r2SCAN0 run on orthorhombic selenium dioxide (P212121) finished: calculated band gap = 5.7 eV
PBEsol+DMFT run on cubic Co-Ni compound CoNi7 (Fm-3m), ε_biax = -1.5% in the (001) plane finished: largest lasting moment of a d shell in the paramagnet = 1.312 μB, largest instantaneous moment of a d shell = 1.767 μB, mass enhancement of the quasiparticles = 2.405
DFT (PBEsol) run on cubic zirconium dodecaboride (Fm-3m), ε_biax = +1.2% in the (111) plane finished: volume = 8 Å³/atom; vs observed: unstrained ZrB12 (Fm-3m): volume = 7.82 Å³/atom (293 K, diffraction)
mBEEF run on rhombohedral LiAuH2 (lithium gold hydride) (R-3m) finished: calculated smallest direct gap = 0.836 eV
DD-r2SCANH run on triclinic C14H16N2O6 (P-1), pressurized to 4 GPa finished: calculated band gap = 3.0 eV
SevenNet-0 (machine-learned potential) run on hexagonal Cs2Zn2BiP (cesium zinc bismuth phosphide) (P-6m2) finished: elastic constant C44 = 6.13 GPa, Poisson's ratio (Hill average) = 0.373, longitudinal speed of sound in a polycrystal = 2.373 km/s, transverse speed of sound in a polycrystal = 1.069 km/s, elastic Debye temperature = 110.0 K
PBEsol+SOC run on K2MnBr4 (I4/mmm) (remark: not the ground state) finished: net moment = 0.7 μB/atom
SCAN run on Ruddlesden-Popper Sr2TiO4 (I4/mmm) finished: hole mass (harmonic mean over directions) = 1.497 m_e
DFT (r2SCAN) run on Ag4SiGeS6 (Cm) finished: hole mass (harmonic mean over directions) = 1.003 m_e
hybrid DFT (HSE06) run on tetragonal Mg-La-Y-Al compound MgLaYAl (P42/mmc) (remark: doubtful: it includes the strain energy of another functional's geometry) finished: energy relative to the F-43m order = 21.54 meV/atom
OFR2 run on monoclinic Sc2Sb2Se3Te3 (Pm), pressurized to 4 GPa finished: volume = 25 Å³/atom
DFT (LDA) run on USn (R-3m), +2.4% uniaxial strain along [0001] finished: net moment = 0.9 μB/atom
DFT (LDA) run on monoclinic C5H8NO3PS (P21/c), pressurized to 1.5 GPa finished: calculated band gap = 2.4 eV
PBEsol+D3(BJ) run on triclinic C22H12Se4 (P-1) finished: hole mass (harmonic mean over directions) = 2.301 m_e
DFT (PBEsol) run on L21 MnCo2Al, ε_biax = -1.6% in the (110) plane finished: volume = 11 Å³/atom
PET-OMat-S (machine-learned potential) run on cubic Mg4La4Al3CdIn4 (P-43m) (remark: without LO-TO splitting) finished: top optical phonon = 200 cm-1